Computed values

Sb2Te3 (space group Pmmn, #59) was studied in r²SCAN+D4, where its total magnetic moment per atom equals 0.00 Bohr magnetons per atom.

Within DFT-r2SCAN, CaMgAlF7 (space group Imma) is found to have a volumetric mass density of 3.04 g/cm3 and a cohesive energy of 5.26 eV per atom.

Within DFT-r2SCAN, InMo6S8 Chevrel phase is found to have an atomic volume of 18.6 Å3/atom.

LiZnHB2O5 (space group P1, #1) was studied in DFT-HSE06, where its ΔH_f equals -2.07 eV per atom.

Ni5U2O12 (space group R-3, #148) was studied in r²SCAN+rVV10, where its atomic volume equals 10.8 Å3/atom.

Within DFT-r2SCAN, La2Zr2As2O3 (space group I4/mmm, #139) is found to have a K_0 of 90 GPa.

BaPb3 (space group Pm-3m) (no spin) was studied in r²SCAN+rVV10, where its atomic volume equals 32.5 Å3/atom.

Pb2YRuO6 (space group C2/m, #12) was studied in DFT-r2SCAN, where its largest local moment equals 1.49 μ_B, its μ_0M equals 0.00 T and its E(lowest non-FM order) − E(FM) equals -67 meV per magnetic atom.

MgAl2SiAs4 (space group Pmn2_1, #31) was studied in DFT-r2SCAN, where its volumetric mass density equals 3.64 g/cm3, its E_hull (compound itself excluded from the hull) equals 9 meV/atom and its cohesive energy equals 3.65 eV per atom.

TlLaOSe (space group P-3m1, #164) was studied in DFT-r2SCAN, where its atomic volume equals 25.6 Å3/atom.

Cd2HfTiO6 (space group R3) was studied in DFT-PBE, where its volumetric mass density equals 7.06 g/cm3, its E_hull (compound itself excluded from the hull) equals 12 meV/atom and its cohesive energy equals 5.55 eV per atom.

Within HSE06+D3, Sn4Se3S (space group Pm) is found to have a calculated smallest direct gap of 1.08 eV, a volumetric mass density of 6.18 g/cm3 and an E_hull (compound itself excluded from the hull) of 4 meV/atom. Experimentally, Sn4Se3S (alloy, Pnma) has a band gap of 0.94 eV (300 K).